DFT results

PET-OMat-S+D3(BJ) (machine-learned potential) predicts that K2LiAg3V2O8 (space group P-4) ((001) biaxial strain, ε = -2%) has an average volume per atom of 14.8 Å^3/atom. MS0 gives MgCdS2 (space group P-4m2) an average volume per atom of 24.1 Å^3/atom. r2SCAN+SOC predicts that ZnZr4In5 (space group P4/mmm) has an average volume per atom of 21.4 Å^3/atom. PBEsol gives Zr3ReAl3Si2 (space group P-62m) an average volume per atom of 17.0 Å^3/atom. Measurements on C6H10INO2 (P-1) find a volume of 10.57 Å³/atom (293 K, diffraction). PET-OMat-S+D3(BJ) (machine-learned potential) predicts that C6H10INO2 (space group P-1) has an average volume per atom of 9.8 Å^3/atom. PBEsol gives Ge3InO (space group Cmcm) an average volume per atom of 17.9 Å^3/atom. As measured, unstrained MoAs2 (C2) has a volume of 16.77 Å³/atom (diffraction). PET-OMat-S (machine-learned potential) gives MoAs2 (space group Cmc21) (+2% biaxial strain in the (001) plane) an average volume per atom of 17.7 Å^3/atom. SevenNet-l3i5 (machine-learned potential) gives Co3Ni5Si4 (space group P3m1) an average volume per atom of 10.9 Å^3/atom. PET-MAD-S 1.6 (machine-learned potential) predicts that Pb3SnS4 (space group Cmmm) has an average volume per atom of 26.3 Å^3/atom. r2SCAN gives Ti6Al2O (space group Fm-3m) an average volume per atom of 15.0 Å^3/atom. TM predicts that VNi (space group P4/mmm) has an average volume per atom of 11.6 Å^3/atom. When unstrained C6H8N2O2 (P21/c) is measured, the volume is 8.64 Å³/atom (173 K, diffraction). HSE06+D3 predicts that C6H8N2O2 (space group P21/c) ((010) biaxial strain, ε = +1%) has an average volume per atom of 8.8 Å^3/atom. Stillinger-Weber (force field) gives Cd3HgSe2Te2 (space group Amm2) an average volume per atom of 30.8 Å^3/atom. PBEsol predicts that PtPd3Ni2Si3 (space group Amm2) (+0.75% biaxial strain in the (001) plane) has an average volume per atom of 13.0 Å^3/atom. OFR2 gives SrNiS3 (space group P63/mmc) an average volume per atom of 19.6 Å^3/atom. In experiments on unstrained FeSi2 (P4/mmm), the volume is 12.88 Å³/atom (diffraction). r2SCAN predicts that gamma-iron disilicide ((111) biaxial strain, ε = +1%) has an average volume per atom of 12.8 Å^3/atom. SG4 predicts that Zr2InC MAX phase (space group P63/mmc) has an average volume per atom of 17.9 Å^3/atom. PBEsol predicts that SnSi4 (space group Imm2) has an average volume per atom of 22.5 Å^3/atom. LDA predicts that Co2MnPd (space group P4/nmm) has an average volume per atom of 11.3 Å^3/atom. r2SCAN predicts that ScAl3BN5 (space group Cm) has an average volume per atom of 10.1 Å^3/atom. rSCAN predicts that Pb3S2Te (space group P-3m1) has an average volume per atom of 29.0 Å^3/atom. PET-OMAD-S (machine-learned potential) predicts that Ag7Zn3 (space group C2/m) ((001) biaxial strain, ε = -1%) has an average volume per atom of 15.7 Å^3/atom. r2SCAN gives WPd7 (space group I4/mmm) (at 4.5 GPa) an average volume per atom of 14.7 Å^3/atom. rev-vdW-DF2 predicts that In2Ga2SSe3 (space group Pm) ((001) biaxial strain, ε = -3.6%) has an average volume per atom of 25.2 Å^3/atom. PET-OMat-S (machine-learned potential) gives FeCoNi6B4 (space group Amm2) (at 4 GPa) an average volume per atom of 8.6 Å^3/atom. PET-OMat-S (machine-learned potential) gives CeNi (space group Cmcm) (-0.5% uniaxial strain along [010]) an average volume per atom of 20.2 Å^3/atom. PET-OMat-S (machine-learned potential) predicts that Sc3CoAg2 (space group P4/mmm) has an average volume per atom of 18.6 Å^3/atom. rVV10 predicts that C12H12As2S2 (space group P-1) (at 3 GPa) has an average volume per atom of 10.0 Å^3/atom. r2SCAN predicts that MgCd2HgS4 (space group I-42m) (+0.8% strain applied along the [100] axis) has an average volume per atom of 24.9 Å^3/atom. LDA predicts that VCo2Ge (space group Fm-3m) (remark: doubtful) has an average volume per atom of 11.2 Å^3/atom. r2SCAN gives In5P2Sb3 (space group Imm2) an average volume per atom of 31.1 Å^3/atom. PBEsol gives KMn4As3 (space group P4/mmm) an average volume per atom of 17.7 Å^3/atom.